Calculated properties

PtPd5GeSi2 [P1], neutral Ge-on-Pd antisite (site 5 of 5), 27-atom cell
functional: WC
density of states within about 0.4 eV of the Fermi level: 0.253 states/eV per atom

nickel
functional: GGA-PBE
density of states within about 0.4 eV of the Fermi level: 1.481 states/eV per atom
spin polarisation near the Fermi level: -69.50 %
largest spin moment on one atom: 0.674 μB
measured: ordered moment = 0.6 μB (for Ni, reduced to saturation at 0 K)

orthorhombic Si4C3Ge [Amm2, No. 38], tin dopant on a germanium site, substituted fraction x = 1/4
functional: rev-vdW-DF2
density of states within about 0.4 eV of the Fermi level: 0.106 states/eV per atom

hexagonal CuGa2SiN4 [P-6m2, No. 187]
functional: PBE+D3
remark: doubtful
density of states within about 0.4 eV of the Fermi level: 0.175 states/eV per atom

alpha-cobalt metal [P6_3/mmc, No. 194], substitutional nickel dopant, substituted fraction x = 1/36
functional: GGA-PBEsol
density of states within about 0.4 eV of the Fermi level: 0.954 states/eV per atom
spin polarisation near the Fermi level: -50.20 %
net spin moment of the cell: 56.66 μB
largest spin moment on one atom: 1.674 μB

cubic Li2AuGa [F-43m, No. 216], neutral gold antisite on the lithium site (next to 4 Ga and 4 Li), calculated in a cell of 32 atoms
functional: DFT-LDA
density of states within about 0.4 eV of the Fermi level: 0.291 states/eV per atom

hexagonal La2AgCuSi2 [P-6m2, No. 187], indium dopant on a silver site, substituted fraction x = 1/4
functional: GGA-PBEsol
density of states within about 0.4 eV of the Fermi level: 0.676 states/eV per atom

orthorhombic CSi7 [Amm2, No. 38], arsenic dopant on a carbon site, substituted fraction x = 1/4
functional: GFN1-xTB (tight binding)
density of states within about 0.4 eV of the Fermi level: 0.147 states/eV per atom